{"formula": "Ga3OCl5", "sg": "No. 2", "case": "(1 0 -2) facet", "xc": "r²SCAN+rVV10", "remark": "perhaps lowered by a distortion", "specific surface energy [J/m^2]": 0.18}
{"formula": "rhombohedral LaCuO3", "xc": "r²SCAN", "enthalpy of formation [eV/atom]": -2.27}
{"formula": "cubic perovskite SrGeO3", "case": "temperature: 300, bands: hse06, carriers: electrons, doping: 19", "xc": "derived from HSE06 and from r²SCAN's bands fitted to HSE06's (with spin-orbit coupling)", "calculated band gap including spin-orbit coupling [eV]": 2.01, "experiment": "band gap = 2.7 eV (cubic perovskite)"}
{"formula": "Mn3Nb6O11", "sg": "No. 164", "xc": "r²SCAN+U", "elastic shear modulus [GPa]": 77, "elastic modulus [GPa]": 203}
{"formula": "MnIr2Se4", "sg": "No. 10", "xc": "HSE06", "calculated band-gap energy [eV]": 0.32}
{"formula": "Ta2O3Br3", "sg": "No. 47", "case": "gap: G0W0", "xc": "G₀W₀@r²SCAN", "calculated minimum direct G0W0 band gap without excitonic effects [eV]": 2.42}
{"formula": "La2HfO2N2", "sg": "No. 55", "xc": "HSE06", "calculated min. direct gap [eV]": 1.75}
{"formula": "cinnabar HgTe", "sg": "No. 152", "case": "(11-20) facet", "xc": "r²SCAN", "specific surface energy [J/m^2]": 0.16}
{"formula": "Rb2BaPb2UO9", "sg": "No. 164", "case": "(01-11) facet", "xc": "r²SCAN", "specific surface energy [J/m^2]": 0.81}
{"formula": "Sn(SO4)2", "sg": "No. 147", "xc": "r²SCAN+rVV10", "incompressibility [GPa]": 37}
{"formula": "ErBO3", "sg": "C2/c", "xc": "r²SCAN", "elastic shear modulus [GPa]": 110, "elastic modulus [GPa]": 276}
{"formula": "BeSi3B21As3", "sg": "No. 1", "case": "(1 4 1) facet", "xc": "r²SCAN+rVV10", "remark": "may be polar", "specific surface energy [J/m^2]": 2.63}
{"formula": "NbZn2Ga", "sg": "No. 131", "xc": "r²SCAN", "lowest principal value of ρe-ph at 300 K from r2SCAN with any correction for spin-orbit interaction [micro-ohm cm]": 7.03}
{"formula": "Pr2HfAs2F4", "sg": "No. 164", "xc": "r²SCAN", "ρ [g/cm^3]": 7.33, "energy relative to competing phases [meV/atom]": 27}
{"formula": "TiFeSb", "sg": "No. 216", "xc": "r²SCAN", "incompressibility [GPa]": 102}
{"formula": "ZnGaAsS", "sg": "No. 160", "case": "temperature: 300, grain: 20", "xc": "Boltzmann equation in r²SCAN", "direction-averaged lattice contribution to the thermal conductivity at 300 K from Boltzmann transport theory at the r2SCAN level [W/mK]": 19.72, "300 K lattice thermal conductivity (LTC) in the lowest-κ direction from r2SCAN Boltzmann transport calculations [W/mK]": 19.45, "ratio of maximum to minimum directional lattice thermal conductivity at 300 K from the Boltzmann transport equation with the r2SCAN functional": 1.02, "r2SCAN BTE mode-averaged phonon linewidth normalized by frequency at 300 K [%]": 1.43, "wave-like tunneling fraction of the lattice thermal conductivity at 300 K from the Boltzmann transport equation with r2SCAN [%]": 0.61, "r2SCAN orientationally averaged lattice thermal conductivity κ_lat for 20 nm grains at 300 K [W/mK]": 3.82}
{"formula": "rutile-type CuF2", "sg": "No. 136", "xc": "r²SCAN", "site magnetic moment (max.) [Bohr magnetons]": 0.78, "magnetization [T]": 0.32, "ferromagnetic stabilization energy relative to the lowest competing magnetic order [meV per magnetic atom]": 11, "experiment": "CuF2 (P21/c): ordered moment = 0.75 μB (for Cu, at 1.9 K, by neutron diffraction, on a powder)"}
{"formula": "BaAg5", "sg": "No. 191", "xc": "r²SCAN+rVV10", "magnetic moment per atom [μ_B/atom]": 0.00}
{"formula": "ScPdZn", "sg": "No. 63", "case": "(0 1 1) facet", "xc": "r²SCAN", "specific surface energy [J/m^2]": 1.40}
{"formula": "ZrW2O8", "sg": "P-3m1", "case": "wavelength: 193, thickness: 1200, diameter: 40, bias: 3, gap: HSE06, bands: semilocal", "xc": "AMSET (on r²SCAN's bands)", "electron mobility in the photodiode [cm2/V·s]": 34.5, "hole drift mobility in the photodiode [cm2/V·s]": 3.8}
{"formula": "K2BiNbO6", "sg": "No. 225", "case": "(2 1 0) facet", "xc": "r²SCAN", "ionization energy [eV]": 5.19}
{"formula": "TiBeB", "sg": "Imma", "xc": "phonons alone in r²SCAN, at 300 K", "electronic mean free path ℓ at T = 300 K calculated with r²SCAN [nm]": 7.6}
{"formula": "CsRb2Hf3Ge3TaO16", "sg": "Cm", "case": "(010) surface", "xc": "r²SCAN", "specific surface energy [J/m^2]": 0.82}
{"formula": "MgMnTeO6", "sg": "No. 102", "xc": "HSE06", "magnetic moment per atom [μ_B/atom]": 0.33}
{"formula": "Ba3Ag4Ga4", "sg": "No. 71", "case": "(1 1 2) facet", "xc": "r²SCAN", "specific surface energy [J/m^2]": 0.61}
{"formula": "ordered TaW0.5Mo1.5", "sg": "No. 99", "case": "spin-orbit: if heavy", "xc": "the Boltzmann equation for a metal (on r²SCAN's electron-phonon coupling, with PBEsol's spin-orbit correction)", "ρph(300 K) from r2SCAN with any SOC correction [micro-ohm cm]": 4.63, "lowest principal value of ρe-ph at 300 K from r2SCAN with any correction for spin-orbit interaction [micro-ohm cm]": 4.10, "resistivity along the most resistive direction divided by that along the least resistive (r²SCAN, any spin-orbit correction included)": 1.52, "300 K mean free path of conduction electrons [nm]": 23.9, "Drude momentum relaxation time of electrons at 300 K in r2SCAN, with any spin-orbit coupling correction included [fs]": 25.9, "line resistivity at 8 nm linewidth and 300 K (square cross-section, r2SCAN with any spin-orbit coupling correction) [micro-ohm cm]": 17.0}
{"formula": "LiTi2O3", "sg": "No. 123", "xc": "r²SCAN", "remark": "the magnetic order is undecided", "magnetic moment per atom [μ_B/atom]": 0.03}
{"formula": "Ba3BiN", "sg": "No. 194", "xc": "phonons at Γ and the response to a field (r²SCAN+rVV10)", "static dielectric constant used in AMSET": 32.0, "effective polar-optical-phonon (POP) energy [meV]": 21}
{"formula": "KBa3Hf2Nb2O12", "sg": "No. 115", "xc": "r²SCAN", "spin polarization of the current (negative for minority spin) [%]": 0.00, "min. plasma freq. over all directions [eV]": 2.47, "largest principal plasma frequency [eV]": 2.51, "electron mean free path–resistivity product λρ_0 [10⁻¹⁶ Ω m²]": 32.4, "ρλ along the best axis [10⁻¹⁶ Ω m²]": 32.4, "worst-axis ρλ product [10⁻¹⁶ Ω m²]": 32.4}
{"formula": "SiS2", "sg": "No. 82", "case": "(1 1 0) facet", "xc": "r²SCAN", "specific surface energy [J/m^2]": 0.19}
{"formula": "Ni5Si3", "sg": "C2/c", "case": "(011) surface, no spin", "xc": "r²SCAN", "specific surface energy [J/m^2]": 2.05}
{"formula": "MoF3", "sg": "No. 155", "xc": "r²SCAN+U", "cell volume per atom [Å³/atom]": 14.7, "experiment": "MoF3 (Pm-3m): volume = 14.81 Å³/atom (diffraction)"}